Simulation summary

Formula & Space group & Case & Functional & Remark & Result & expt. \\
\hline
SrLaNaSSe2 & Cmcm & - & r2SCAN meta-GGA & - & unit-cell edge length a 4.400 Å; unit-cell edge length b 13.85 Å; length of lattice vector c 10.88 Å; crystallographic density D$_{x}$ 4.404 g/cm³; mean distance to the closest neighbouring atom 2.787 Å; mean Na–neighbor distance (4 nearest neighbors) 2.669 Å & - \\
TaCrSiC3 & P3m1 & - & r2SCAN meta-GGA & - & lowest ω$_{opt}$(Γ) (< 0 if imaginary) 95.69 1/cm & - \\
LiZrRhPb & F-43m & - & rMS-RPBEl & - & m$_{e}$* 2.39 m0 & - \\
ilmenite-type MnNiO$_{3}$ & R$\bar{3}$ & -3% biaxial strain in (0001), no Poisson relaxation & r2SCAN meta-GGA & without LO-TO splitting & highest Γ-point phonon frequency 722 1/cm & - \\
TaNbV3 & Cm & at 12 GPa & r2SCAN meta-GGA & without LO-TO splitting & highest Γ-point phonon frequency 250 1/cm & - \\
C$_{3}$Nb$_{4}$TaV & P3m1 & - & DFT-LDA & doubtful: it includes the strain energy of another functional's geometry & enthalpy of formation -0.54 eV per atom & - \\
RuCu3 & Pmmm & on the lattice of RuIr3 & optB86b-vdW & - & DOS near E$_{F}$ (about ±0.2 eV) 0.999 states/eV per atom; mean magnitude of the group velocity on the Fermi surface 2.991 10⁵ m/s & - \\
As$_{3}$BiCd$_{2}$Sn$_{2}$ & C2 & - & DFT (PBEsol) & - & enthalpy of formation -0.02 eV per atom & - \\
ordered Hf$_{0.25}$Zr$_{0.25}$Ti$_{0.5}$NiGe & Pm & shear strain of +2.25% between the [010] and [001] directions & AK13 & - & calculated band gap 0.69 eV & - \\
FeSi-type AuBe & - & - & DFT (PBEsol) & - & average volume per atom 12.6 Å^3/atom & volume = 12.71 Å³/atom (diffraction) \\
Co$_{2}$NbZr$_{2}$ & Immm & under biaxial strain of +1.2% in the (001) plane & HSE06 hybrid DFT & - & average volume per atom 16.8 Å^3/atom & - \\
Ag$_{2}$InSb$_{2}$Sn & Cm & - & optB88-vdW & doubtful: the k-mesh, or the interpolation on it, may be too coarse & DOS near E$_{F}$ (about ±0.4 eV) 0.407 states/eV per atom & - \\
ilmenite-type zinc metasilicate & - & - & r2SCAN meta-GGA & - & average volume per atom 9.0 Å^3/atom & ZnSiO3 (C2/c): volume = 11.05 Å³/atom (diffraction) \\
trilithium niobate & I$\bar{4}$2m & - & r2SCAN meta-GGA & - & harmonic average of the effective mass of holes over crystal directions 2.207 m0 & - \\
Ga4NP3 & P3m1 & - & r²SCAN+rVV10 & - & average volume per atom 17.8 Å^3/atom & - \\
Ba$_{6}$HfO$_{8}$ & Fm$\bar{3}$m & - & SevenNet-0 (machine-learned potential) & - & enthalpy of formation -2.79 eV per atom & - \\
ordered Nb$_{2}$CSe$_{0.5}$S$_{0.5}$Te & Cm & under biaxial strain of +1% in the (100) plane & DFT-LDA & doubtful & DOS near E$_{F}$ (about ±0.2 eV) 0.187 states/eV per atom & - \\
InGaSSe & R3m & - & LDA (VWN) & - & calculated band gap 0.51 eV & - \\
zinc-blende GeC & F-43m & - & rev-vdW-DF2 & - & calculated band gap 1.80 eV & - \\
MoWGe4 & Cmmm & at 6 GPa & HSE06 hybrid DFT & without LO-TO splitting & highest Γ-point phonon frequency 291 1/cm & - \\
Br$_{6}$InRbZn & P312 & - & PBEsol+D3(BJ) & - & enthalpy of formation -1.29 eV per atom & - \\
GaN$_{3}$Sc$_{2}$ & P2$_{1}$/m & - & r2SCAN meta-GGA & - & average volume per atom 10.8 Å^3/atom & - \\
CuMgSi$_{2}$Sr & I$\bar{4}$m2 & - & SG4 & - & enthalpy of formation -0.35 eV per atom & - \\
CuIr$_{2}$Y$_{3}$ & P4/mmm & - & HSE06 hybrid DFT & doubtful & DOS near E$_{F}$ (about ±0.2 eV) 0.357 states/eV per atom & - \\
HfRu$_{6}$Sc$_{3}$Zr$_{2}$ & Immm & - & r²SCAN+rVV10 & - & average volume per atom 16.5 Å^3/atom & - \\
S$_{2}$V$_{3}$ & I4/mmm & - & PBEsol+DMFT & - & maximum long-time d-shell magnetic moment in the paramagnetic phase 0.200 Bohr magnetons; maximum equal-time d-shell moment 1.853 Bohr magnetons; mass enhancement m*/m 1.272 & - \\
YPdP & P63/mmc & +1% biaxial strain in the (0001) plane & r2SCAN meta-GGA & - & DOS near E$_{F}$ (about ±0.2 eV) 0.315 states/eV per atom; strain energy E$_{s}$ 2.559 meV/atom; ⟨σ$_{∥}$⟩ (tension positive) 2.401 GPa & - \\
c-boron nitride & - & +2.4% [001] uniaxial strain & PET-MAD-S 1.6 (machine-learned potential) & - & average volume per atom 5.9 Å^3/atom & unstrained BN (F-43m): volume = 5.91 Å³/atom (diffraction) \\
ordered Zn$_{0.5}$Hg$_{0.5}$Se$_{0.25}$S$_{0.5}$Te$_{0.25}$ & Pm & - & N12 & - & Γ-point frequency of the computational cell's topmost phonon branch 283.6 1/cm & - \\
CaNbP$_{2}$ & R$\bar{3}$m & - & r2SCAN meta-GGA & - & crystallographic density D$_{x}$ 4.179 g/cm³; mean distance to the closest neighbouring atom 2.633 Å; unit-cell edge length a 3.670 Å; length of lattice vector c 19.92 Å; ⟨d⟩ from the Nb site to its 6 NNs 2.569 Å & - \\
Cu$_{4}$InSc & F$\bar{4}$3m & - & HISS & - & DOS near E$_{F}$ (about ±0.2 eV) 0.064 states/eV per atom & - \\
LuPSeZr & R3m & - & r2SCAN meta-GGA & - & ab-plane ρ × λ 36.76 10⁻¹⁶ Ω m²; ρ$_{0}$ × λ (∥ c) 86.43 10⁻¹⁶ Ω m² & - \\